Computed values

GdAl2 [Fd-3m]; vdW-DF2; G_iso 51.1 GPa; isotropic Young's modulus 122 GPa; orientation-averaged Poisson's ratio 0.199; stiffness matrix element C11 143 GPa; stiffness matrix element C12 30.3 GPa; stiffness matrix element C13 30.3 GPa [experiment: C11 = 161 GPa, C12 = 34.92 GPa (4 K, measured elastic constants)]
D024 HfPd3 [P63/mmc]; HSEsol; formation energy from the elements -1.03 eV per atom [experiment: formation enthalpy = -354 kJ/mol (powder, direct synthesis calorimetry)]
Rh2O3 [R-3c]; PBE+D3; formation energy from the elements -0.67 eV per atom [experiment: Rh2O3 (phase not stated): formation enthalpy = -91.5 kcal/mol (298 K)]
Ba4Ru3O10 [Cmce]; HSEsol; bulk modulus B 118 GPa [experiment: bulk modulus = 113.3 GPa (X-ray diffraction to 5.4 GPa)]
PtAs2 [Pa-3]; GGA-PBE; mean atomic volume 18.6 Å³/atom [experiment: volume = 17.70 Å³/atom (diffraction)]
hP12-WB2 [P63/mmc]; r²SCAN0; formation energy from the elements -0.33 eV per atom
paratellurite (TeO2), at the r2SCAN geometry; G0W0 from r²SCAN; computed min. direct gap 4.68 eV [experiment: smallest direct gap = 3.79 eV (alpha-TeO2 (paratellurite), powder, diffuse reflectance spectroscopy)]
orthorhombic SiSe2, cell and ions relaxed in r2SCAN+rVV10; PBE0; computed band gap Eg 3.34 eV [experiment: SiSe2 (phase not stated): band gap = 2.4 eV]
FeCuSe2 [P-42m]; BLYP (remark: in its own antiferromagnetic order); net spin moment 0.00 Bohr magnetons per atom
zinc-blende CdS; r²SCAN+D3; mean atomic volume 25.0 Å³/atom [experiment: volume = 24.81 Å³/atom (diffraction)]
bixbyite-type Tm2S3; GGA-PBEsol; formation energy from the elements -2.11 eV per atom
BaMn2P2 [I4/mmm]; B3LYP; mean atomic volume 23.1 Å³/atom [experiment: volume = 21.29 Å³/atom (diffraction)]
Sr-åkermanite (Sr2MgSi2O7) [P-421m]; r²SCAN+rVV10; mean atomic volume 13.7 Å³/atom [experiment: volume = 13.81 Å³/atom (293 K, diffraction)]
Dy2Ba3P4S16 [Pbcn], at the r2SCAN geometry; G0W0 from HSE06 (remark: 4f levels left out); computed min. direct gap 4.36 eV
chalcopyrite InLiTe2; vdW-DF3-opt2; formation energy from the elements -0.59 eV per atom
RbSb [P2_12_12_1]; GGA-PBEsol; formation energy from the elements -0.41 eV per atom [experiment: formation enthalpy = -100 kJ/mol, or -0.5182 eV/atom (298.15 K, National Bureau of Standards selected value)]